Calculated properties

GGA-PBEsol predicts that Cu3Au-type TaIr₃ (at p = 2 GPa) (remark: without LO-TO splitting) has a highest optical phonon frequency at Γ of 182 1/cm.
AM05 predicts that ordered Ge₀.₃Si₀.₇ (R3m) (+1.5% biaxial strain parallel to (0001)) has a theoretical lowest direct bandgap of 0.757 eV.
MS-B86bl predicts that HfNiP (P-6m2) has a volume of 14.2 Å^3/atom.
In the lab, unstrained Ag2ZnSiS4 (Pc) shows an optical gap of 3.28 eV (at an unstated temperature, by diffuse reflectance spectroscopy). PBEsol+D3 gives Ag₂ZnSiS₄ (Pmn2₁) (+2% biaxial strain parallel to (001)) a theoretical energy band gap of 1.51 eV.
GGA-PBEsol predicts that BaZnGa (C2/m) has a bulk resistivity at room temperature of 88.7 micro-ohm cm.
HSE gives Ruddlesden-Popper Rb₃Cd₂Cl₇ a theoretical energy band gap of 3.85 eV.
GGA-PBEsol gives YSbO3 (R3m) a total (electronic + ionic) dielectric constant of 8.8.
GLLB-SC predicts that Sb₂SnSe₅ (P1) has a theoretical lowest direct bandgap of 2.552 eV.